Ga<sub>2</sub>Ni<sub>4</sub>K (#140) by DFT (PBE) -> average volume per atom 15.4 Å³ per atom
ordered Sn<sub>0.25</sub>Ge<sub>0.75</sub> (#115), +2% (110) biaxial strain, out-of-plane dimension fixed by GFN1-xTB (tight binding) -> E<sub>strain</sub> 9.449 meV/atom, mean in-plane normal stress in the tension-positive convention 2.746 GPa
BaSi<sub>2</sub> (#191) by TPSS -> average volume per atom 24.7 Å³ per atom [lab value: volume = 26.87 Å³/atom (diffraction)]
ZnCd<sub>2</sub>Te<sub>3</sub> (#164) by vdW-DF-cx -> average volume per atom 26.3 Å³ per atom
BiSbSTe<sub>2</sub> (#160) by PET-OMat-S (machine-learned potential) (remark: without LO-TO splitting) -> highest Γ-point phonon frequency 171 cm-1
Heusler Ni2MnSn (Fm-3m), -0.75% biaxial strain in the (111) plane by MACE-MPA-0 (machine-learned potential) -> E<sub>strain</sub> 1.498 meV/atom, mean in-plane normal stress in the tension-positive convention -2.323 GPa
MoSiC<sub>2</sub> (#115), ε<sub>biax</sub> = +1% in the (001) plane by DFT (PBEsol) -> mean density of states in a window of roughly ±0.2 eV centred on E<sub>F</sub> 0.670 states/eV per atom, mean carrier speed at the Fermi energy 3.890 10⁵ m/s, E<sub>strain</sub> 1.714 meV/atom, mean in-plane normal stress in the tension-positive convention 2.611 GPa
AlRu<sub>2</sub>Mo (#225) by MACE-MPA-0 (machine-learned potential) -> bulk elastic modulus 272 GPa
TiS (#187) by DFT (PBE) -> average volume per atom 14.9 Å³ per atom [lab value: TiS (R-3m): volume = 14.86 Å³/atom (diffraction)]
Al<sub>2</sub>ScLaO<sub>6</sub> (#44), at 4.5 gigapascals by MACE-MPA-0 (machine-learned potential) -> average volume per atom 10.3 Å³ per atom
Al2SeS (P-6m2), -2.25% biaxial strain in the (0001) plane by hybrid DFT (HSE06) -> computed minimum direct band gap 3.076 eV
CdO (#136) by DFT (PBEsol) -> average volume per atom 17.0 Å³ per atom [lab value: CdO (Fm-3m): volume = 12.95 Å³/atom (diffraction)]